Compound & Space group & Case & Method & Remark & Cell volume per atom [Å3/atom] & measured \\
\hline
monoclinic InGaPAs & Pm, No. 6 & - & GGA-PBEsol & - & 24.0 & - \\
orthorhombic ordered Hf0.75Zr0.25O2 & Amm2, No. 38 & - & GGA-PBEsol & - & 11.0 & - \\
trigonal Na6TiV2F18 & P-3m1, No. 164 & - & PBE+U & - & 14.0 & - \\
rhombohedral In2NAs & R3m, No. 160 & - & PET-MAD-S 1.6 (machine-learned potential) & - & 21.4 & - \\
orthorhombic Sn2AsF & Pmn21, No. 31 & at 0.5 GPa & LDA & - & 23.2 & - \\
monoclinic SnC & Cm, No. 8 & - & PET-OMat-S (machine-learned potential) & - & 19.0 & - \\
tetragonal Sc2AgCu & P4mm, No. 99 & - & GGA-PBEsol & - & 18.3 & - \\
trigonal HfSi3C2Ge2 & P3m1, No. 156 & - & GFN1-xTB (tight binding) & - & 16.6 & - \\
monoclinic Ag2GeO2 & C2/c, No. 15 & +3% uniaxial deformation along [001] & MACE-MPA-0 (machine-learned potential) & - & 16.7 & - \\
monoclinic YScSi2O7 & C2, No. 5 & +2% uniaxial deformation along [100] & GGA-PBEsol & - & 12.2 & - \\
PbSi7 & Pm & - & r²SCAN & - & 22.1 & - \\
orthorhombic GePb3C3Sn & Pmm2, No. 25 & -0.75% uniaxial deformation along [100] & GGA-PBEsol & - & 20.3 & - \\
rhombohedral BaTiO3 & R3m, No. 160 & (0001)-plane biaxial strain: +1.5% & GGA-PBE & - & 13.9 & unstrained BaTiO3 (R3m): volume = 12.84 Å³/atom (diffraction) \\
CrNbHfN3 & P3m1 & - & GGA-PBEsol & not the ground state & 10.1 & - \\
CdBe2Ge2 & P4/nmm & - & WC & - & 15.4 & - \\
monoclinic W3MoSe3Te5 & Pm, No. 6 & +0.8% uniaxial deformation along [010] & r2SCAN+D3(BJ) & - & 24.2 & - \\
MgZn5O6 & R3 & at 4 GPa & SevenNet-l3i5+D3(BJ) (machine-learned potential) & - & 11.8 & - \\
PbFe2TiO6 & R3 & +1% biaxial strain in the (0001) plane & SevenNet-l3i5 (machine-learned potential) & - & 12.1 & - \\
MnCoNi2 & Pmmm & +1% uniaxial strain along [100] & SevenNet-0 (machine-learned potential) & - & 11.2 & - \\
trigonal ZrTiS2Se2 & P3m1, No. 156 & - & PBE+D3(BJ)-ATM & - & 21.5 & - \\
CsCl-type NiGa & - & (110)-plane biaxial strain: -2% & revTPSS & - & 11.5 & unstrained NiGa (Pm-3m): volume = 12.09 Å³/atom (diffraction) \\
α-quartz SiO2 & P3221 & +2.4% biaxial strain in the (0001) plane & non-SCC DFTB (tight binding) & - & 12.9 & unstrained SiO2 (P3221): volume = 12.56 Å³/atom (298 K, diffraction) \\
beta-FeB & - & - & GGA-PBE & - & 8.0 & volume = 8.23 Å³/atom (300 K, diffraction) \\
orthorhombic TaTi3Si4 & Pmmm, No. 47 & +3% uniaxial deformation along [100] & PET-OMat-S (machine-learned potential) & - & 15.1 & - \\
trigonal GaB3N2P2 & P3m1, No. 156 & - & PBE+D3(BJ) & - & 11.7 & - \\
L12 AuCu3 & Pm-3m, No. 221 & (001)-plane biaxial strain: +0.8% & r²SCAN & - & 13.1 & unstrained AuCu3 (Pm-3m): volume = 13.08 Å³/atom (diffraction) \\
trigonal Ga3Al3As5Sb & P3m1, No. 156 & (0001)-plane biaxial strain: -1% & r²SCAN & - & 23.4 & - \\
vacancy-ordered double perovskite Cs2SnCl6 & - & at 0.5 GPa & PET-OMAD-S (machine-learned potential) & - & 29.6 & Cs2SnCl6 (Fm-3m) at ambient pressure: volume = 30.77 Å³/atom (diffraction) \\
wurtzite AlN & - & - & GGA-PBE & - & 10.7 & volume = 10.43 Å³/atom (diffraction) \\
orthorhombic PbSiGe6 & Amm2, No. 38 & +0.8% uniaxial deformation along [010] & PBEsol+D3 & - & 24.4 & - \\
tetragonal LaCuPS & P4/nmm, No. 129 & - & GGA-PBEsol & - & 18.4 & - \\
CaZn2Ga2 & P4/nmm & - & GGA-PBE & - & 19.7 & - \\